rock salt caesium bromide [Fm-3m] / PBEsol / Poisson's ratio ν_H in the Hill approximation: 0.303 / longitudinal wave speed c_L in a polycrystal: 2.315 km/s / isotropic aggregate V_S: 1.232 km/s / θ_D^el: 113.8 K; vs experiment: CsBr (CsCl type, Pm-3m): longitudinal speed of sound 2.478 km/s (single crystal, 298 K, Hill average of single-crystal constants, ultrasonic pulse), transverse speed of sound 1.408 km/s (single crystal, 298 K, Hill average of single-crystal constants, ultrasonic pulse); CsBr (Pm-3m): Poisson's ratio 0.263 (298 K, adiabatic, Hill average of single-crystal elastic constants, ultrasonic), Debye temperature 151 K
C15 Au2Pb / PBEsol / bulk elastic modulus: 106 GPa
6H-carborundum / r2SCAN / effective mass of electrons: 0.59 mₑ; vs experiment: electron mass 0.69 m_e (6H)
antifluorite K2O [Fm-3m] / PBEsol / V/N: 21.3 Å³/atom; vs experiment: volume 22.22 Å³/atom (diffraction)
RuMg [P-6m2] / LDA (remark: doubtful) / DOS near E_F (about ±0.2 eV): 1.004 states/eV per atom / average Fermi velocity: 2.925 10⁵ m/s
NiAg3 [P-6m2] / PBEsol / direction-averaged ρλ: 9.059 10⁻¹⁶ Ω m² / bulk resistivity × MFP, basal plane: 7.785 10⁻¹⁶ Ω m² / product of resistivity and electron mean free path along the c direction: 13.46 10⁻¹⁶ Ω m² / Poisson's ratio ν_H in the Hill approximation: 0.351 / longitudinal wave speed c_L in a polycrystal: 4.326 km/s / isotropic aggregate V_S: 2.070 km/s
gold (Au) [Fm-3m], at a pressure of 6 GPa / PBE+SOC / DOS near E_F (about ±0.2 eV): 0.288 states/eV per atom / average Fermi velocity: 13.18 10⁵ m/s
ordered In0.5Al0.5N [R3m] / PBE0@PBE / calculated lowest direct bandgap: 2.539 eV; vs experiment: In0.5Al0.5N (alloy, wurtzite, P63mc): optical gap 2.56 eV (film, sputtered on sapphire, degenerate n-type 10^20-10^21 cm-3, Burstein-Moss shifted)
magnesium germanium nitride (MgGeN2) [P3m1] / PBE / V/N: 12.3 Å³/atom
aluminum orthophosphate (AlPO4) [I-4], at a pressure of 8 GPa / PBEsol / V/N: 11.6 Å³/atom; vs experiment: AlPO4 (P3121) at ambient pressure: volume 12.89 Å³/atom (diffraction)
TaMo [P4/nmm], superlattice period 4 + 4 / PBEsol / V/N: 16.4 Å³/atom
tantalum diantimonide (TaSb2) [C2/m] / PBEsol / V/N: 22.1 Å³/atom
alpha-germanium(II) telluride, +2% biaxial strain in (0001), no Poisson relaxation / GLLB-SC / direction-averaged hole mass m_h (harmonic mean): 0.290 mₑ; vs experiment: GeTe (R3m): hole mass 0.3 m_e (2e+20 carriers per cm³, density-of-states)
Zr2Ni [I4/mcm] / LDA / V/N: 17.2 Å³/atom; vs experiment: volume 18.47 Å³/atom (diffraction)
w-boron nitride [P63mc], -2.4% (10-10) biaxial strain / HSE06@PBE / calculated electronic band gap: 6.45 eV; vs experiment: unstrained BN (hexagonal, P63/mmc): band gap 6.4 eV (approximate)
InAl3As4 [R3m] / PBEsol / direction-averaged hole mass m_h (harmonic mean): 0.194 mₑ / G_VRH: 35.43 GPa / Hill-averaged Young's modulus: 90.45 GPa / elastic stiffness constant C11: 121.2 GPa / elastic stiffness constant C12: 43.66 GPa
Na2Te [Fm-3m] / LDA / calculated lowest direct bandgap: 2.165 eV
rock salt titanium(IV) carbide [Fm-3m] / PBEsol / Poisson's ratio ν_H in the Hill approximation: 0.215 / longitudinal wave speed c_L in a polycrystal: 10.18 km/s / isotropic aggregate V_S: 6.133 km/s / θ_D^el: 940.7 K / average Fermi velocity: 5.643 10⁵ m/s; vs experiment: Poisson's ratio 0.19 (ceramic, 298 K, hot-pressed, pulse echo overlap), longitudinal speed of sound 10.09 km/s (ceramic, 96% dense, pulse-echo ultrasonic), transverse speed of sound 6.1 km/s (ceramic, 96% dense, pulse-echo ultrasonic), Debye temperature 916 K (single crystal)
defect chalcopyrite HgGa2Te4 [I-4] / PET-OMAD-S (machine-learned potential) / G_VRH: 17.21 GPa / Hill-averaged Young's modulus: 43.07 GPa / elastic stiffness constant C11: 41.02 GPa / elastic stiffness constant C12: 18.30 GPa / elastic stiffness constant C13: 23.97 GPa / elastic stiffness constant C33: 48.10 GPa
zirconium monosulfide (ZrS) [P4/nmm] / r2SCAN / E_form: -1.69 eV/atom
RhGa3 [Pm-3m] / PBEsol (remark: without LO-TO splitting) / maximum zone-center phonon frequency (no LO-TO splitting): 193 cm^-1
Nb2AlC MAX phase [P63/mmc] / PBEsol / D_calc: 6.516 g/cm³ / average distance from each atom to its closest neighbor: 2.340 Å / lattice parameter a: 3.091 Å / unit-cell edge length c: 13.85 Å / average distance from the Al site to its 12 nearest neighbors: 2.973 Å; vs experiment: density 6.5 g/cm³, a = 3.1, c = 13.8 Å (MAX phase)
TiSi3C4 [P-4m2], +2% (001) biaxial strain / r2SCAN / strain-induced change in total energy: 9.688 meV atom⁻¹ / avg. in-plane stress (+ = tension): 7.161 GPa
CaMg2As2 [P-3m1] / PBEsol / lowest zone-center optical phonon frequency (negative if imaginary): 110.5 cm^-1 / κ_l,avg (300 K): 5.818 W/(m K) / κ_lat ⊥ c at room temperature: 6.068 W/(m K) / κ_L,c(300 K): 5.318 W/(m K) / isotropic average of the lattice thermal conductivity tensor at room temperature in the absence of isotopic disorder: 5.885 W/(m K)
cubic zirconium(IV) carbide, at a pressure of 6 GPa / LDA / DOS near E_F (about ±0.2 eV): 0.149 states/eV per atom
B2 YZn, +1% (001) biaxial strain / PBEsol / V/N: 22.0 Å³/atom; vs experiment: unstrained YZn (Pm-3m): volume 22.56 Å³/atom (diffraction)
marcasite-type iron diselenide [Pnnm], -2.4% (100) biaxial strain / PET-MAD-S 1.6 (machine-learned potential) / κ_l,avg (300 K): 31.07 W/(m K) / isotropic average of the lattice thermal conductivity tensor at room temperature in the absence of isotopic disorder: 36.84 W/(m K); vs experiment: unstrained FeSe2 (Pnnm): thermal conductivity 7.96 W/(m K) (polycrystal, 99.7% dense, 300 K, less the electrons' part, laser flash)
TiHfCN [P4/mmm] / r2SCAN / θ_D^el: 682.0 K
ordered KI0.25Cl0.75 [Pm-3m] / r2SCAN+D4 / effective mass of electrons: 0.42 mₑ
ordered AlAs0.5P0.5 [P3m1] / PET-OMAD-S (machine-learned potential) / elastic stiffness constant C44: 31.68 GPa / Poisson's ratio ν_H in the Hill approximation: 0.281 / Vickers hardness (empirical model): 5.742 GPa / longitudinal wave speed c_L in a polycrystal: 6.379 km/s / isotropic aggregate V_S: 3.521 km/s / θ_D^el: 419.2 K
L12 Pt3Sn, -1% (001) biaxial strain / r2SCAN / V/N: 16.2 Å³/atom; vs experiment: unstrained Pt3Sn (Pm-3m): volume 16.00 Å³/atom (diffraction)
body-centered cubic elemental sodium / PBEsol / DOS near E_F (about ±0.2 eV): 0.466 states/eV per atom / average Fermi velocity: 10.47 10⁵ m/s / G_VRH: 2.83 GPa / Hill-averaged Young's modulus: 7.58 GPa / elastic stiffness constant C11: 8.87 GPa / elastic stiffness constant C12: 7.42 GPa; vs experiment: shear modulus 2.53 GPa (bcc, 298 K), Young's modulus 6.8 GPa (bcc), C11 7.4 GPa (bcc, 298 K), C12 6.33 GPa (single crystal, 298 K)